DFT results

Compound, Space group, measured, Functional, Result
tetragonal CdGeO₂, P4mm, -, r²SCAN+rVV10, crystallographic density D_x 6.559 g/cc; avg. NN distance r_NN 2.067 Å; unit-cell parameter a 3.679 Å; c-axis lattice parameter 4.061 Å; average Ge-site bond length (4 nearest neighbors) 2.005 Å
orthorhombic BaSnZr₂O₆, Pmm2, -, GGA-PBEsol, crystallographic density D_x 6.089 g/cc; avg. NN distance r_NN 2.156 Å; unit-cell parameter a 4.159 Å; unit-cell parameter b 8.321 Å; c-axis lattice parameter 4.212 Å; average Sn-site bond length (4 nearest neighbors) 2.371 Å
chalcopyrite ZnSiAs₂, -, "density = 4.69 g/cm³ (298 K, pycnometry), a = 5.606, c = 10.886 Å (experimental value quoted from earlier work)", GGA-PBEsol, crystallographic density D_x 4.721 g/cc; avg. NN distance r_NN 2.388 Å; unit-cell parameter a 5.596 Å; c-axis lattice parameter 10.93 Å; average Si-site bond length (4 nearest neighbors) 2.371 Å
cubic NiFe₂, Fm3̄m, -, GGA-PBEsol, crystallographic density D_x 7.206 g/cc; avg. NN distance r_NN 2.336 Å; unit-cell parameter a 5.395 Å; average Fe-site bond length (4 nearest neighbors) 2.336 Å
orthorhombic ZrHf₃O₈, Pmmm, -, GGA-PBEsol, crystallographic density D_x 8.336 g/cc; avg. NN distance r_NN 2.085 Å; unit-cell parameter a 3.220 Å; unit-cell parameter b 6.830 Å; c-axis lattice parameter 6.836 Å; average Hf-site bond length (6 nearest neighbors) 2.086 Å
orthorhombic PdSn₄, Ccce, "a = 6.441 Å (298 K, Bond X-ray diffractometry, on the paper's own axes)", GGA-PBE, crystallographic density D_x 7.803 g/cc; avg. NN distance r_NN 2.827 Å; unit-cell parameter a 6.539 Å; unit-cell parameter b 11.71 Å; c-axis lattice parameter 6.462 Å; average Pd-site bond length (8 nearest neighbors) 2.829 Å
Al2B2N3As, P3m1, -, GGA-PBEsol, crystallographic density D_x 3.890 g/cc; avg. NN distance r_NN 1.716 Å; unit-cell parameter a 3.079 Å; c-axis lattice parameter 10.01 Å; average As-site bond length (3 nearest neighbors) 1.984 Å
trigonal TiSnS₃Se, P3m1, -, rVV10, crystallographic density D_x 4.174 g/cc; avg. NN distance r_NN 2.553 Å; unit-cell parameter a 3.634 Å; c-axis lattice parameter 11.89 Å; average Ti-site bond length (6 nearest neighbors) 2.543 Å
CdMgSSe, P3m1, -, GGA-PBE, crystallographic density D_x 3.891 g/cc; avg. NN distance r_NN 2.566 Å; unit-cell parameter a 4.220 Å; c-axis lattice parameter 13.71 Å; average Mg-site bond length (4 nearest neighbors) 2.564 Å
trigonal CuZnO₂, P3m1, -, GGA-PBE, crystallographic density D_x 5.525 g/cc; avg. NN distance r_NN 1.981 Å; unit-cell parameter a 3.246 Å; c-axis lattice parameter 10.60 Å; average Cu-site bond length (4 nearest neighbors) 1.982 Å
orthorhombic CSi₁₁, Pmm2, -, GGA-PBE, crystallographic density D_x 2.394 g/cc; avg. NN distance r_NN 2.217 Å; unit-cell parameter a 3.734 Å; unit-cell parameter b 11.31 Å; c-axis lattice parameter 5.273 Å; average C-site bond length (4 nearest neighbors) 2.037 Å
orthorhombic TaSbO₅, Cmmm, -, r²SCAN, crystallographic density D_x 4.934 g/cc; avg. NN distance r_NN 1.899 Å; unit-cell parameter a 7.456 Å; unit-cell parameter b 9.284 Å; c-axis lattice parameter 7.442 Å; average Sb-site bond length (5 nearest neighbors) 1.907 Å